DFT results

molybdic oxide-II (#11) / LDA / average volume per atom 11.8 Å3/atom [expt.: MoO3 (Pnma): volume = 12.68 Å³/atom (diffraction)]
ordered EuCu2Ge0.5Si1.5 (#99) / PBE+U / maximum local spin moment 6.670 μB
GeHfO8Zr2 (#8) / r²SCAN / density 5.641 g/cm3 / average nearest-neighbor distance 1.925 Å / cell length a 12.75 Å / length of lattice vector b 3.921 Å / unit-cell parameter c 6.901 Å / angle β between the conventional lattice vectors a and c 106.5 degrees
ordered Sn0.125Ge0.875S0.125Se0.875 (#6), uniaxially strained by +0.75% along [001] / optB88-vdW / calculated smallest direct gap 0.829 eV
LaO6Pb2Ta (#12), (001) plane strained biaxially by +3% / GGA-PBE / harmonic mean of the directional hole effective masses 0.783 m₀
BiGeSbSe4, isolated sheet / LDA (remark: without LO-TO splitting) / highest-frequency Γ mode without LO–TO splitting 217 cm-1
S3Se5Sn3Ti (#156), (0001) plane strained biaxially by +1% / r²SCAN / harmonic mean of the directional hole effective masses 0.816 m₀
Pt3Zn (#221), at the lattice parameters of Pt3Sn / GGA-PBEsol / density of states within about 0.2 eV of the Fermi energy 0.993 states/eV per atom / average Fermi velocity 3.976 10⁵ m/s / polycrystalline shear modulus in the Voigt-Reuss-Hill approximation 48.73 GPa / polycrystalline Young's modulus (Hill) 130.8 GPa / elastic stiffness c11 183.8 GPa / elastic stiffness c12 115.5 GPa
K2MnNiF6 (R3m) / PBE+U / enthalpy of formation -2.83 eV atom⁻¹
Ca2HfZrO6 (Fm-3m) / HSE / calculated smallest direct gap 5.096 eV
SiGe (Pnma), +3% uniaxial strain along [010] / PBE0 / calculated band gap 1.16 eV [expt.: Si0.5Ge0.5 (alloy, amorphous): optical gap = 1.45 eV (film, hydrogenated a-Si,Ge:H, about 50 at.% Ge, glow discharge, Tauc plot)]
BePb3S3Se (#160) / HSE / calculated smallest direct gap 1.711 eV
HgZnSn2O6 (R3), +2.4% biaxial strain in the (0001) plane / HSE06@PBE / calculated band gap 1.76 eV
CNb2P (#156) / GGA-PBE / in-plane ρλ product 18.00 10⁻¹⁶ Ω m² / ρλ along the c-axis 7.613 10⁻¹⁶ Ω m²
AgMn6N2Zn (#123), uniaxially strained by +2% along [110] / LDA / density of states within about 0.2 eV of the Fermi energy 1.010 states/eV per atom / near-EF spin polarization -14.89 % / maximum local spin moment 2.636 μB / strain-induced change in total energy 3.861 meV/atom / uniaxial stress (tension positive) 5.910 GPa
elemental silver (#225), under 2 GPa / GGA-PBEsol / density of states within about 0.2 eV of the Fermi energy 0.260 states/eV per atom / average Fermi velocity 14.29 10⁵ m/s / melting temperature 1254 K [expt.: Ag (Fm-3m) at ambient pressure: melting point = 961.78 °C (99.99 wt% min purity)]
BiF12K2Sb (#65), uniaxially strained by +3% along [100] / GGA-PBEsol / average volume per atom 17.8 Å3/atom
KLiSe2 (P63/mmc), on the lattice of KLiS2 / HSE06@PBE / calculated smallest direct gap 2.110 eV
sulvanite-type copper tantalum selenide (#215), uniaxially strained by +0.8% along [111] / GGA-PBEsol / CBM effective mass 1.07 m₀
NaFeO2 (C2/m), +1% biaxial strain in the (001) plane / CHGNet 0.3.0+D3(BJ) (machine-learned potential) (remark: doubtful) / strain-induced change in total energy 1.314 meV/atom / mean in-plane stress σ∥ (positive = tensile) 1.913 GPa
strontium lanthanum gallate (#107), uniaxially strained by -1% along [110] / GGA-PBEsol / calculated band gap 3.24 eV
AgPd3Zn4 (#166), under 6 GPa / GGA-PBE / density of states within about 0.2 eV of the Fermi energy 0.359 states/eV per atom
GeMgO2 (#129) / rev-vdW-DF2 / density 3.468 g/cm3 / average nearest-neighbor distance 2.053 Å / cell length a 3.882 Å / unit-cell parameter c 8.191 Å / mean distance d_avg of the 4 nearest atoms from the Mg site 1.951 Å
ordered Mg0.5Zn0.5O (#166) / HSE06@PBE / calculated band gap 4.19 eV [expt.: Mg0.5Zn0.5O (alloy, P63mc): band gap = 4.5 eV (film)]